Computed values

zinc diphosphide (Pna21, orthorhombic) | r2SCAN meta-GGA | calculated smallest direct gap: 2.017 eV [experimental value: ZnP2 (P41212): smallest direct gap = 2.46 eV (optical spectra)]
ordered Mg0.2Cd0.8Se (I-4, tetragonal) | HSE06 hybrid DFT | calculated smallest direct gap: 1.884 eV
silica (Pna21, orthorhombic) | HSE06 hybrid DFT | calculated smallest direct gap: 7.515 eV [experimental value: SiO2 (P42/mnm): optical gap = 8.75 eV (single crystal, 290 K, optical absorption threshold)]
Al5GaP6 (C222, orthorhombic) | rev-vdW-DF2 | calculated smallest direct gap: 1.676 eV
GeSi5 (Imm2, orthorhombic), P = 4 GPa | HSE06 hybrid DFT | calculated smallest direct gap: 1.611 eV
magnesium selenate (Cmcm, orthorhombic), with the lattice vectors of MgMoO4 | sX-LDA | calculated smallest direct gap: 4.973 eV
Ga2BAs3 (Imm2) | HISS | calculated smallest direct gap: 2.011 eV
MgCd2HgSe4 (P3m1) | HSE06 hybrid DFT | calculated smallest direct gap: 1.183 eV
AgCsH2I4 (I422, tetragonal) | TPSSh | calculated smallest direct gap: 1.794 eV
Ba4N2FBr (R-3m) | HSE06 hybrid DFT | calculated smallest direct gap: 1.954 eV | hole mass (harmonic mean over directions): 2.361 m_e | shear modulus (Hill average): 20.94 GPa | Young's modulus (Hill average): 54.36 GPa | elastic constant C11: 75.64 GPa | elastic constant C12: 32.78 GPa
Al2GaN3 (P-3m1, trigonal), +3.6% [0001]/[1-100] shear strain | HSE06 hybrid DFT | calculated smallest direct gap: 5.308 eV [experimental value: Al2GaN3 (alloy, P63mc): band gap = 4.87 eV (film, optical transmittance and reflectance)]
Al2Ga2P3Sb (R3m, rhombohedral) | evGW@r2SCAN | calculated smallest direct gap: 1.368 eV